## BiGeSbSe₄, substitutional phosphorus on the selenium site (P_Se) (next to 3 Bi and 3 Sb) in a sheet, 1-in-16 replacement
PBEsol results
lattice constant a: 3.965 angstrom
separation of the outermost nuclei along the surface normal: 10.30 angstrom
⟨dNN⟩ (dopant site, 6-fold coordination): 2.885 angstrom
areal strain based on area per atom: -1.183 %

## zinc-blende SiGe (F-43m)
PBE results
lattice constant a: 5.597 angstrom
crystallographic density Dx: 3.816 g/cc
mean NN distance: 2.423 angstrom
average distance d_avg from Si to the 4 nearest atoms: 2.423 angstrom

## magnesium metavanadate (MgV₂O₆) (C2/m)
PBEsol results
lattice constant a: 9.877 angstrom
cell parameter along the b axis: 3.462 angstrom
length of lattice vector c: 6.999 angstrom
experiment: a = 9.296, b = 3.5, c = 6.741 Å (monoclinic brannerite-type, powder XRD, on the paper's own axes)

## rhombohedral lanthanum oxyfluoride
PBEsol results
lattice constant a: 4.016 angstrom
length of lattice vector c: 20.07 angstrom
crystallographic density Dx: 6.180 g/cc
mean NN distance: 2.443 angstrom
smallest interatomic separation: 2.385 angstrom
experiment: a = 4.051, c = 20.212 Å (diffraction); LaOF (phase not stated): density = 6.02 g/cm³

## Hf₂N₃Ti (P3̄m1)
PBEsol results
lattice constant a: 3.134 angstrom
length of lattice vector c: 7.606 angstrom
crystallographic density Dx: 11.47 g/cc
mean NN distance: 2.196 angstrom
smallest interatomic separation: 2.166 angstrom

## CaMg₃ (Fm3̄m), substitutional gold on the magnesium site (Au_Mg) (next to 8 Mg), 1-in-24 replacement
r2SCAN results
lattice constant a: 7.393 angstrom
⟨dNN⟩ (dopant site, 8-fold coordination): 3.016 angstrom
relative change in volume per atom: -2.418 %

## Mg₃O₈Zn₅ (P3m1), substitutional silver on the zinc site (Ag_Zn) (site 5 of 5), 1-in-15 replacement
PBEsol results
lattice constant a: 3.270 angstrom
length of lattice vector c: 20.72 angstrom
⟨dNN⟩ (dopant site, 4-fold coordination): 2.213 angstrom
relative change in volume per atom: 1.108 %

## InAl3O6 (R3), Hg substituting for Al (site 2 of 3), 1 in 12
PBE results
lattice constant a: 5.070 angstrom
length of lattice vector c: 13.49 angstrom
⟨dNN⟩ (dopant site, 6-fold coordination): 2.264 angstrom
relative change in volume per atom: 2.890 %